In experiments on unstrained ZnMoO4 (wolframite, P2/c), the band gap is 3.22 eV. At the HISS level, ZnMoO4 (space group P21/c) (-1.5% biaxial strain in the (001) plane, other dimensions held) shows a calculated min. direct gap of 6.521 eV.
When MoO3 (orthorhombic alpha-MoO3, Pnma) is measured, the smallest direct gap is 3.2 eV (nanostructure, diffuse reflectance spectroscopy). According to HSE06, beta′-MoO3 (-2% biaxial strain in the (001) plane) has a calculated min. direct gap of 2.707 eV.
In experiments on unstrained GaS (P63/mmc), the smallest direct gap is 2.79 eV (powder, diffuse reflectance). According to GW (G0W0@HSE06), beta-GaS (space group No. 194) (+2.4% shear strain between [1-100] and [0001]) has a calculated min. direct gap of 3.433 eV.
According to HSE06, Be4TeO7 (space group No. 216) has a calculated min. direct gap of 3.513 eV.
At the HSE06+D3(BJ) level, Zn2SiGeSe6 (space group No. 146) (-1.5% uniaxial strain along [0001]) shows a calculated min. direct gap of 1.140 eV, an elastic strain energy of 0.643 meV/atom and a uniaxial tensile stress (negative in compression) of -0.691 GPa.
According to LMBJ, Hf2ZrTiO8 (space group Cmm2) (+2.4% biaxial strain in the (001) plane, other dimensions held) has a calculated min. direct gap of 3.635 eV.
According to HSE06, Sn2HfSiO8 (space group No. 35) has a calculated min. direct gap of 3.874 eV.
At the GW (G0W0@HSE06) level, Ga2BP3 (space group No. 156) (+1.2% uniaxial strain along [0001]) shows a calculated min. direct gap of 2.019 eV.
Experimentally, CuLaOS (ZrCuSiAs type, P4/nmm) has a band gap of 3.1 eV. At the PBEsol level, CuLaOS (space group No. 67) shows a calculated min. direct gap of 1.313 eV.
According to HSE06, AlB5N6 (space group P3m1) (+2.25% biaxial strain in the (0001) plane) has a calculated min. direct gap of 6.800 eV.
In experiments on unstrained Ag3PS4 (Pmn21), the band gap is 2.43 eV (powder, diffuse reflectance). At the HISS level, Ag3PS4 (space group No. 31) (+1% biaxial strain in the (100) plane, other dimensions held) shows a calculated min. direct gap of 2.730 eV.
When BN (hexagonal layered, P63/mmc) is measured, the smallest direct gap is 6.36 eV (film, 300 K, photocurrent excitation spectroscopy). At the HSE12 level, BN (space group No. 187) (at 1.5 GPa) shows a calculated min. direct gap of 6.234 eV.
At the HSE06 level, PbCoNb (space group No. 216) (on the lattice of NbIrPb) (remark: doubtful: the gap is so narrow that the bands may be crossed or inverted) shows a calculated min. direct gap of 1.054 eV.
At the WC level, SnZrO4 (space group No. 65) shows a calculated min. direct gap of 2.139 eV.
According to HSE06, SnGeSi4 (space group No. 156) (-0.8% uniaxial strain along [0001]) (remark: doubtful) has a calculated min. direct gap of 0.452 eV.
According to HSE06, CdB2PbO6 (space group R-3) (+2.4% biaxial strain in the (10-10) plane, other dimensions held) has a calculated min. direct gap of 3.096 eV.
According to r²SCAN, GaCdAsS (space group No. 160) has a calculated min. direct gap of 0.981 eV.
According to HSE06, Cu2AgPS4 (space group No. 31) (+0.8% biaxial strain in the (001) plane) has a calculated min. direct gap of 2.552 eV.
According to PBEsol, PbIrScMg (space group No. 216) (on the lattice of MgScIrSn) has a calculated min. direct gap of 0.533 eV.
According to r²SCANh, ZnCd3Se4 (space group No. 38) has a calculated min. direct gap of 1.661 eV.
According to HSE06, K2CsSbO4 (space group No. 121) (at 5 GPa) has a calculated min. direct gap of 4.843 eV.
According to PBEsol, RuCs2O2Cl4 (space group No. 139) has a calculated min. direct gap of 1.343 eV.
As measured, unstrained Ag2GeS3 (Cmc21) has a smallest direct gap of 2.13 eV (powder, UV-vis diffuse reflectance). At the PBEsol level, Ag2GeS3 (space group No. 9) (+0.5% biaxial strain in the (010) plane) shows a calculated min. direct gap of 0.282 eV.
According to M11, Li2NaSb (space group No. 160) has a calculated min. direct gap of 4.769 eV.